| Formula | Symmetry | Case | Method | Result | experimental value |
|---|---|---|---|---|---|
| Cd6ZnS2Se5 | R3m, rhombohedral | - | DFT (PBEsol) | effective mass of electrons 0.07 m_e | - |
| rock-salt GaP | Fm-3m | - | PET-OMat-S (machine-learned potential) | ΔEf 0.0 eV/atom | GaP (sphalerite, F-43m): formation enthalpy -0.529 eV/atom (298 K, dissociation pressure) |
| InAl2Sb3 | Imm2 | - | DFT (PBEsol) | mass density 4.775 g/cc; mean NN distance 2.690 Å; a 4.445 Å; b lattice parameter 13.31 Å; lattice parameter c 6.276 Å; average Sb-site bond length (4 nearest neighbors) 2.721 Å | - |
| SrFeCoSi2 | I-4m2, tetragonal | - | DFT (r2SCAN) | density of states within about 0.2 eV of the Fermi energy 0.572 states/eV per atom | - |
| calcium magnesium silicide | F-43m, cubic | - | DFT (r2SCAN) | cell volume per atom 25 Å3/atom | CaMgSi (Pnma): volume 22.93 Å³/atom (296 K, diffraction) |
| SrSiO3 | Pm-3m | -0.8% uniaxial strain along [110] | rigid-ion Morse (force field) | strain energy per atom 0.475 meV/atom; applied uniaxial stress (σ > 0 for tension) -1.836 GPa | - |
| germanium dioxide | Pa-3, cubic | - | HISS | highest Gamma-point phonon wavenumber of the calculated cell 768.7 cm⁻¹ | - |
| MgNi2Al | P63/mmc, hexagonal | - | hybrid DFT (HSE06) | computed band gap 0.0 eV | - |